DFT results

AgIn(SeO4)2 in C2/m, No. 12 was studied in AFQMC on cohesion (with the RPA's size correction), where its E_coh (AFQMC) equals 3.64 eV atom⁻¹ and its correlation share of E_coh equals 59 %.

GaSi3 in P-1, No. 2 was studied in the learned potential PET-MAD, at its own relaxed structure and not DFT's, where its MLIP-relaxed volume equals 19.78 Å³/atom, its MLIP formation energy (MLIP-relaxed structures) equals 0.041 eV atom⁻¹ and its MLIP energy above competing phases (MLIP-relaxed structures) equals 41 meV/atom.

CaPt5In2 in I4/mmm, No. 139 was studied in r²SCAN, where its crystal density equals 14.92 g/cc, its E_coh equals 4.99 eV atom⁻¹ and its D(E_F) equals 0.262 per eV per atom.

Within r2SCAN+rVV10, TeS2 in Ama2, No. 40 (spin polarisation off) is found to have a ΔE_f of 0.07 eV atom⁻¹.

Within r²SCAN, Ba3Mn4Hg2As4 in I4/mmm, No. 139 is found to have a crystal density of 6.60 g/cc, an E_coh of 3.28 eV atom⁻¹ and a D(E_F) of 0.30 per eV per atom.

Fe3IrO6 in Ia-3, No. 206 was studied in r2SCAN+U, where its average volume per atom equals 10.6 Å³/atom.

Within r²SCAN, Tl5PbSi3 in P-3m1, No. 164 is found to have an average volume per atom of 27.7 Å³/atom.

Sr2LaTaO6 in Pc was studied in r²SCAN, where its average volume per atom equals 15.0 Å³/atom.

CsNiO2 in C2/m was studied in r²SCAN, where its bulk elastic modulus equals 36 GPa.

Within PBEsol+DMFT at 600 K with a fixed double counting, paramagnetic, La2BiCoTiN3 in P4/nmm (double counting: fixed, bands: pbesol, kelvin: 600) is found to have a charge gap of the paramagnetic DMFT solution of 0.0 eV, a m*/m_band (DMFT) of 1.48, a Sommerfeld coefficient γ per formula unit from DMFT of 11.9 mJ/(mol K²), a largest long-time local moment (z component, paramagnetic DMFT) of 0.31 μ_B and a maximum root-mean-square z component of the instantaneous local moment in DMFT of 1.44 μ_B.

FeInHf2O6 in P21/c, No. 14 was studied in r2SCAN+U, where its ΔE_f equals -2.89 eV atom⁻¹.

Within r²SCAN, PtGe2 in Pnnm, No. 58 is found to have an average volume per atom of 17.7 Å³/atom. Measurements on PtGe2 (Pnnm) find a volume of 17.39 Å³/atom (diffraction).

Within r²SCAN, SrCoSb2S5 in P21/c, No. 14 is found to have a ΔE_f of -0.81 eV atom⁻¹.

Mn(SO4)F in C2/c, No. 15 was studied in r2SCAN+U, where its ΔE_f equals -1.88 eV atom⁻¹.

Within r²SCAN, MnPd2Zn in Pmma, No. 51 is found to have a ΔE_f of -0.46 eV atom⁻¹.

La2Co4Cu5Ag in C2/m, No. 12 was studied in r²SCAN, where its ΔE_f equals -0.05 eV atom⁻¹.

GeIrO4 in R-3m, No. 166 was studied in r²SCAN (remark: the magnetic order is undecided), where its net magnetization equals 0.06 μ_B/atom.

Within r²SCAN, CaMg3Nb5 in I4mm, No. 107 is found to have a crystal density of 4.98 g/cc, a ΔE vs. competing phases of 130 meV/atom, an E_coh of 4.29 eV atom⁻¹ and a D(E_F) of 0.73 per eV per atom.

W2MoO7 in P1 was studied in r2SCAN+U+rVV10, where its largest atomic magnetic moment equals 1.68 μ_B, its saturation magnetization equals 0.00 T and its energy gain of the FM state over the most stable alternative spin configuration equals -11 meV per magnetic atom.

Within r²SCAN, MnNbS2 in R3m, No. 160 is found to have a net magnetization of 1.00 μ_B/atom.

CoTiMoS6 in Pm, No. 6 was studied in r2SCAN+rVV10, where its ΔE_f equals -0.95 eV atom⁻¹.

Within r²SCAN, ScVO4 in P2/c is found to have a bulk elastic modulus of 159 GPa. In the lab, ScVO4 (zircon, I41/amd) shows a bulk modulus of 178 GPa (300 K, high-pressure powder XRD).

Within HSE06, NaTcO(AsO4) in Pnma, No. 62 is found to have a calculated E_gap of 2.75 eV.

Within r²SCAN, SrNiPd4 in P-6m2, No. 187 is found to have an average volume per atom of 18.0 Å³/atom.

Cr2Si in C2/m, No. 12 was studied in r²SCAN, where its crystal density equals 6.15 g/cc, its ΔE vs. competing phases equals 63 meV/atom, its E_coh equals 4.02 eV atom⁻¹ and its D(E_F) equals 0.62 per eV per atom.

VO(10-11) in P63/mmc, No. 194 was studied in r²SCAN, where its γ_surf equals 1.87 J/m^2.

Within r²SCAN, Y2NiSnSe6 in P21/c, No. 14 is found to have a crystal density of 6.04 g/cc, a ΔE vs. competing phases of 74 meV/atom and an E_coh of 4.36 eV atom⁻¹.

Within r2SCAN+rVV10, MgSe in Pm-3n is found to have a bulk elastic modulus of 40 GPa. When MgSe (Fm-3m) is measured, the bulk modulus is 62.8 GPa (powder, energy-dispersive X-ray diffraction under pressure).

Within r²SCAN, Mn6PtSi in P-6m2, No. 187 is found to have a net magnetization of 0.99 μ_B/atom.

CdZnSnSb2Te in P3m1, No. 156 was studied in r2SCAN+rVV10, where its crystal density equals 5.69 g/cc, its E_coh equals 2.57 eV atom⁻¹ and its D(E_F) equals 0.153 per eV per atom.

GaNbWO6 in P-1 was studied in r²SCAN, where its ΔE_f equals -2.37 eV atom⁻¹.

ZnMoS4 in I-4, No. 82 was studied in r²SCAN, where its bulk elastic modulus equals 16 GPa.